Computed values

Compound	Space group	System	Functional	Volume [A^3/atom]	measured
PtIn	No. 194	-	r2SCAN	20	-
ordered Cd0.75Hg0.25Se	No. 215	-	PET-MAD-S 1.6 (machine-learned potential)	29	-
NiCu6Zn	No. 123	-	MACE-MPA-0 (machine-learned potential)	12	-
Ba3Sc2WO9	No. 164	-	PBEsol	14	-
cobalt mononitride (CoN)	No. 216	-	r2SCAN	9	-
Pt5Ge	No. 12	-	HSE03	15	-
Th3P4-type hafnium(IV) nitride	-	-1.5% uniaxial deformation along [110]	PBEsol	10	unstrained Hf3N4 (I-43d): volume 10.75 Å³/atom (diffraction)
Sr4ZnTl	No. 123	-	r2SCAN	39	-
Re2FeAl	Pmmm	-	PBEsol	13	-
Hf2RhAu3	No. 99	-	MACE-MPA-0 (machine-learned potential)	18	-
Zr4NiPd	No. 123	-	r²SCAN+rVV10	19	-
HgZnSTe	I212121	+1.5% uniaxial strain along [001]	r2SCAN	27	-
ordered Hg0.25Zn0.75Se0.5Te0.5	No. 160	+1% uniaxial deformation along [1-100]	MACE-MPA-0 (machine-learned potential)	28	-
SiGe	R3	-	MACE-MPA-0 (machine-learned potential)	20	-
tantalum pentoxide (Ta2O5)	No. 59	-	r2SCAN	14	Ta2O5 (Pmmm): volume 12.73 Å³/atom (diffraction)
Cu2ZnSiS2Te2	No. 5	+0.75% isotropic strain within the (001) plane	PBEsol	22	-
NbMo4Si	No. 38	-	r²SCAN+SOC	15	-
Nb6VPt	No. 200	-	BLYP	18	-
LaSn3P4	No. 221	-	PET-OMAD-S (machine-learned potential)	23	-
InGa2	No. 139	-	r²SCAN+SOC	21	-
AuAg2Zn	No. 123	-	PBEsol	16	-
ordered Hg0.4Zn0.6Se0.8Te0.2	No. 160	+1% isotropic strain within the (0001) plane	HSE06	27	-
ordered Mg0.75Zn0.25O	No. 187	-	LAK	11	-
B2NP	No. 115	+2.4% isotropic strain within the (001) plane	PBEsol	9	-
ordered In0.75Al0.25P	No. 160	-	PBEsol	24	-
CdZnSn2As4	I-4	at 4.5 GPa	HSE06	25	-
RuGe2	No. 12	-	PBEsol	15	-
CaIrGe3	No. 107	-	PET-OMat-S (machine-learned potential)	20	-
K3HCl2	No. 164	-	r²SCAN+rVV10	28	-
BeHgSn2As4	No. 121	-	ωB97X	25	-
Ba2ZnF6	P-3m1	-1.5% uniaxial strain along [0001]	LDA	13	-
ordered Mg0.4Cd0.6Te	No. 160	-3% isotropic strain within the (10-10) plane	PBEsol	33	-